First-principles data

formula	space group	case	method	remark	result	lab value
RhAuCu4	F-43m	-	MS-B86bl	-	electronic DOS in a window of about ±0.2 eV centered on the Fermi energy 0.414 states/eV per atom	-
Ga3Al2N3P2	No. 160	-	TASK	-	electronic DOS in a window of about ±0.2 eV centered on the Fermi energy 0.030 states/eV per atom	-
WCrB2	No. 38	-	r2SCAN+SOC	-	electronic DOS in a window of about ±0.2 eV centered on the Fermi energy 0.504 states/eV per atom	-
ZrIrCuAl	No. 216	-	hybrid DFT (HSE06)	-	lowest zone-centre optic mode frequency (negative when imaginary) 86.06 1/cm	-
Au2AgIn	No. 123	-	DFT (PBEsol)	-	formation energy -0.11 eV/atom	-
PbZn3S2Se2	No. 35	-	hybrid DFT (HSE06)	-	lattice parameter a 7.879 Å; b lattice parameter 9.055 Å; lattice constant c 5.437 Å; calculated density 5.354 g/cm3; mean nearest-neighbor separation 2.445 Å; average distance from S to its 3 nearest neighbors 2.358 Å	-
In4NPAs2	No. 160	-2% uniaxial strain along [1-100]	SevenNet-0 (machine-learned potential)	without LO-TO splitting	top zone-centre optical mode 456 1/cm	-
ordered Na2Se0.5S0.5	No. 123	-	AM05	-	excess enthalpy over a mechanical mixture of Fm-3m Na2Se and Fm-3m Na2S 3.821 meV per atom	-
Zr4Si2CN	No. 164	-2.25% biaxial strain in the (0001) plane, other dimensions held	MS0	-	electronic DOS in a window of about ±0.2 eV centered on the Fermi energy 0.318 states/eV per atom; strain energy 19.51 meV per atom; average in-plane normal stress (+ tensile, − compressive) -8.919 GPa	-
Ta2Ti3Mn	No. 166	-	HSEsol	-	average volume per atom 15.5 Å³ per atom	-
Sc3SnO	No. 221	-	hybrid DFT (HSE06)	doubtful: it includes the strain energy of another functional's geometry	formation energy -1.53 eV/atom	-
Ti2S	P63/mmc	-	HISS	-	average volume per atom 15.5 Å³ per atom	Ti2S (Pnnm): volume = 14.72 Å³/atom (diffraction)
Ti3Pt3Ge2Si	No. 156	-	DFT (r2SCAN)	without LO-TO splitting	top zone-centre optical mode 325 1/cm	-
MgSnCl6	No. 148	-	r2SCAN+D3(BJ)	-	formation energy -1.53 eV/atom	-
SrNi	No. 194	on the lattice of BaNi	hybrid DFT (HSE06)	-	lowest zone-centre optic mode frequency (negative when imaginary) 11.29 1/cm	-
ordered ZnS0.5Te0.5	No. 156	-2.4% biaxial strain in the (11-20) plane	DFT (r2SCAN)	-	lowest zone-centre optic mode frequency (negative when imaginary) 28.54 1/cm	-
CoGe2	Fm-3m	on the lattice of CoSi2	optB88-vdW	-	theoretical bandgap energy 0.00 eV	unstrained CoGe2 (phase not stated): band gap = 0 eV (metallic, no gap)
Y4AgAl3	No. 139	-	hybrid DFT (HSE06)	-	incompressibility 67 GPa	-
RuIrNiAl3	P3m1	on the lattice of RuCoNiAl3	DFT (r2SCAN)	-	basal-plane resistivity due to electron-phonon scattering at room temperature 7.175 μΩ·cm; c-axis resistivity due to electron-phonon scattering at room temperature 6.730 μΩ·cm; dimensionless electron–phonon coupling λ_el-ph 0.206; 300 K electron mean free path 35.45 nm	-
CaHN	No. 107	on the lattice of SrHN	DFT (PBEsol)	without LO-TO splitting	top zone-centre optical mode 3198 1/cm	-
ordered Mg0.5Zn0.5S0.75Te0.25	No. 38	-	DFT (r2SCAN)	-	lowest zone-centre optic mode frequency (negative when imaginary) 53.38 1/cm; one-third of the trace of the high-frequency dielectric tensor 5.055; polarization-averaged long-wavelength refractive index 2.248	-
SnSi5	No. 44	-	DFT (PBEsol)	-	lowest zone-centre optic mode frequency (negative when imaginary) 83.62 1/cm	-
Cu3Au-type PtNi3	-	+1.5% biaxial strain in the (001) plane, other dimensions held	r2SCAN+rVV10	-	electronic DOS in a window of about ±0.2 eV centered on the Fermi energy 1.240 states/eV per atom; average band velocity magnitude at E_F 2.947 10⁵ m/s; spin polarization near E_F -74.55 %; maximum atom-resolved spin moment 0.899 μ_B; strain energy 8.281 meV per atom; average in-plane normal stress (+ tensile, − compressive) 7.091 GPa	-
CuInSe2	P-4m2	-	r2SCAN+D3(BJ)-ATM	-	formation energy -0.54 eV/atom	CuInSe2 (I-42d): formation enthalpy = -200 kJ/mol